Simulation summary

We ran hybrid DFT (HSE06) on Br6 Mg1 Sb1 Tl1 (P312) (at 1 GPa) and found that its computed direct band gap is 3.446 eV and its hole conductivity effective mass (directional harmonic mean) is 1.509 m₀. We ran HSE12 on InGaS3 (Cmc21) (+1% uniaxial strain along [001]) and found that its computed direct band gap is 3.197 eV. Measurements on unstrained InGaS3 (P61) find a band gap of 2.73 eV (imaging spectroscopic ellipsometry). We ran evGW@r2SCAN on 4H-zinc sulfide (under biaxial strain of +1% in the (11$\bar{2}$0) plane) and found that its computed direct band gap is 3.865 eV and its median optical transition energy E$_{med}$ is 8.121 eV. As measured, unstrained ZnS (4H, P63mc) has a band gap of 3.85 eV. We ran mBJ on LaTaN2O (Fmmm) (-3% uniaxial strain along [100]) and found that its computed direct band gap is 1.464 eV. In experiments on unstrained LaTaN2O (alloy, Imma), the band gap is 2.0 eV (optical measurement). We ran r2SCAN50 on C24H20Si (P-421c) and found that its computed direct band gap is 7.659 eV. We ran mBEEF on Cs2NaScCl6 double perovskite (Fm-3m) (+2% biaxial strain in the (001) plane) and found that its computed direct band gap is 4.483 eV. When C$_{2}$H$_{6}$Hg (P2$_{1}$/c) (+3.38% [001]/[010] shear strain) is calculated with DD-r2SCANH, the computed direct band gap is 6.899 eV. When the barium lead telluride Ba$_{2}$PbTe$_{3}$ (P$\bar{3}$m1) (under biaxial strain of +1% in the (0001) plane) is calculated with hybrid DFT (HSE06), the computed direct band gap is 2.224 eV, the hole conductivity effective mass (directional harmonic mean) is 0.589 m₀, the energy relative to the unstrained structure is 1.097 meV per atom and the ⟨σ$_{∥}$⟩ (tension positive) is 0.461 GPa. We ran WC on the lead zinc telluride PbZn$_{6}$Te$_{7}$ (R3m) and found that its computed direct band gap is 1.066 eV. We ran LAK on the hafnium zirconium oxide Hf$_{3}$ZrO$_{8}$ (R$\bar{3}$m) (at 15 GPa) and found that its computed direct band gap is 4.551 eV. When TlAu2PO4 (I-42m) is calculated with hybrid DFT (HSE06), the computed direct band gap is 2.077 eV and the median optical transition energy E$_{med}$ is 7.324 eV. We ran TASK on the copper molybdenum selenide Cu$_{2}$MoSe$_{4}$ (I$\bar{4}$2m) (+2.4% [100]/[001] shear strain) and found that its computed direct band gap is 1.420 eV. When B3 Ba2 N6 Na1 Sr2 (Fmmm) (keeping the NaSr$_{2}$Pb$_{2}$B$_{3}$N$_{6}$ lattice) is calculated with AM05, the computed direct band gap is 2.518 eV. We ran hybrid DFT (HSE06) on SrPb2SnTe3S (Pm) and found that its computed direct band gap is 1.327 eV and its hole conductivity effective mass (directional harmonic mean) is 0.154 m₀. When kesterite CdCu$_{2}$GeSe$_{4}$ (keeping the MgCu$_{2}$GeSe$_{4}$ lattice) is calculated with hybrid DFT (HSE06), the computed direct band gap is 1.134 eV and the median optical transition energy E$_{med}$ is 5.396 eV. Experiment gives unstrained CdCu2GeSe4 (α, stannite type, I-42m) a band gap of 1.29 eV. When orthorhombic silicon disulfide (+2% uniaxial strain parallel to [001]) is calculated with HSE06+D3, the computed direct band gap is 4.512 eV, the energy relative to the unstrained structure is 4.163 meV per atom and the tension-positive uniaxial stress is 2.608 GPa.